Formula  Space group  System  Functional  Remark  Workfunction [eV]  experiment
(210) titanium monosilicide surface  Pnma, No. 62  outer planes as cut: Si2/Ti2/Ti2/Si2 at depths of 0.0/0.1/0.6/0.8 Å, axes: 6.5 × 3.6 × 5.0 Å  RPBE//rev-vdW-DF2  not checked against measurements  4.28  -
(210) nickel monoaluminide surface  Pm$\bar{3}$m, No. 221  outer planes as cut: Ni/Al/Ni/Al at depths of 0.0/0.6/1.3/1.9 Å  optB88-vdW//rev-vdW-DF2  not checked against measurements  4.78  NiAl (CsCl structure (B2), Pm-3m): work function 4.81 eV ((110) face, photoemission low-energy cutoff)
(223) copper surface  Fm$\bar{3}$m, No. 225  unreconstructed (111) vicinal  DFT (PBEsol)  not checked against measurements  4.74  Cu (Fm-3m): work function 4.48 eV (approximate, photoelectric threshold)
(113) nickel disilicide surface  -  fluorite structure, unreconstructed, vicinal to (111), terraces terminated by a complete Si-Ni-Si trilayer, third most stable edge termination in PBEsol at mid-range chemical potentials, lowest-coordinated atom 4-fold Ni, Si deficit of 1 per period relative to bulk plus terraces  LDA on rescaled PBEsol geometries  not checked against measurements  4.67  -
(201) PdAl surface  P2$_1$3, No. 198  outer planes as cut: Pd/Pd/Pd/Al at depths of 0.0/0.4/0.6/0.8 Å  optB88-vdW//rev-vdW-DF2  not checked against measurements  4.52  -
(335) cobalt disilicide surface  -  fluorite structure, unreconstructed, stoichiometric, vicinal to (111), terraces terminated by a complete Si-Co-Si trilayer, second most stable edge termination in PBEsol at mid-range chemical potentials, lowest-coordinated atom 5-fold Si  DFT (PBEsol)  not checked against measurements  4.92  -
(310) iridium surface  Fm$\bar{3}$m, No. 225  slab thickness 15.8 Å, relaxed 1×1 surface cell, interlayer spacing at the cut 0.61 Å  r2SCAN meta-GGA  -  5.19  Ir (fcc, Fm-3m): work function 5.3 eV (polycrystal)
(001) rhodium monosilicide surface  Pnma, No. 62  outer planes as cut: Rh/Rh/Si/Si at depths of 0.0/0.6/1.5/2.3 Å, axes: 5.6 × 3.1 × 6.4 Å  r2SCAN+rVV10//rev-vdW-DF2  not checked against measurements  4.35  -
(211) IrAl surface  Pm$\bar{3}$m, No. 221  -  RPBE//rev-vdW-DF2  not checked against measurements  4.47  -
(100) dinickel silicide surface  Pnma, No. 62  outer planes as cut: Ni/Ni/Ni/Si at depths of 0.0/0.4/1.1/1.3 Å, axes: 5.0 × 3.7 × 7.0 Å  r2SCAN+rVV10//rev-vdW-DF2  not checked against measurements  4.61  Ni2Si (Pnma): work function 4.79 eV (polycrystal)
PtSi  Pnma  (111) surface, outer planes as cut: Pt/Si/Si/Pt at depths of 0.0/0.1/0.2/0.3 Å, axes: 5.7 × 3.6 × 6.0 Å  rev-vdW-DF2  not checked against measurements  4.94  PtSi (Pnma): work function 4.97 eV
(650) metallic silver surface  Fm$\bar{3}$m, No. 225  unreconstructed (110) vicinal  RPBE on rescaled PBEsol geometries  not checked against measurements  3.92  Ag (Fm-3m): work function 4.46 eV
(010) zirconium disilicide surface  Cmcm, No. 63  outer planes as cut: Zr/Si/Si/Zr at depths of 0.0/0.8/2.3/3.1 Å, axes: 3.7 × 14.8 × 3.7 Å  rev-vdW-DF2  not checked against measurements  3.67  ZrSi2 (Cmcm): work function 3.95 eV
Ru  P63/mmc  (4-1-30) surface, unreconstructed, terrace ending in a close pair of planes, vicinal to (10-10), lowest-energy edge termination in PBEsol, whose least coordinated atom is Ru with 7 neighbours  LDA on rescaled PBEsol geometries  not checked against measurements  4.93  Ru (hcp, P63/mmc): work function 4.71 eV (298 K)
(301) cobalt monosilicide surface  P2$_1$3, No. 198  outer planes as cut: Co/Si/Si/Si2 at depths of 0.0/0.3/0.4/0.6 Å  optB88-vdW//rev-vdW-DF2  not checked against measurements  4.80  CoSi (P213): work function 4.87 eV (polycrystal)
(111) platinum surface  Fm$\bar{3}$m, No. 225  assuming the surface does not reconstruct  RPBE on rescaled PBEsol geometries  not checked against measurements  5.55  work function 5.7 eV (single crystal, (111) face, photoemission)
(101) nickel monosilicide surface  Pnma, No. 62  outer planes as cut: Si/Si/Si/Ni at depths of 0.0/0.7/1.4/1.5 Å, axes: 5.2 × 3.4 × 5.6 Å  optB88-vdW//rev-vdW-DF2  not checked against measurements  5.09  NiSi (Pnma): work function 4.82 eV
CuAl2  I4/mcm  (101) surface, outer planes as cut: Al/Al/Cu/Al at depths of 0.0/1.2/1.5/1.9 Å, axes: 6.0 × 6.0 × 4.9 Å  r2SCAN+rVV10//rev-vdW-DF2  not checked against measurements  4.14  -
W(110) under 1.5% of biaxial compression  -  -  r2SCAN+rVV10  -  5.06  -
Nb(110) surface  -  -  DFT (PBEsol)  -  4.60  -
Rh(111) with 25% of its top-layer atoms replaced by Al  -  -  r2SCAN+rVV10  the program warned about an electronic state; the slab's magnetism may be an artefact; the added element's arrangement is assumed  5.09  -
(110) trimolybdenum silicide surface  Pm$\bar{3}$n, No. 223  outer planes as cut: Si2/Mo2/Mo2/Mo2 at depths of 0.0/0.9/1.7/2.6 Å  rev-vdW-DF2  not checked against measurements  4.76  -
(102) Rh$_2$Si surface  Pnma, No. 62  outer planes as cut: Rh/Rh/Rh/Rh at depths of 0.0/0.4/0.6/0.7 Å, axes: 5.5 × 3.9 × 7.4 Å  rev-vdW-DF2  not checked against measurements  4.90  -
Os(0001)  -  -  RPBE  -  5.20  -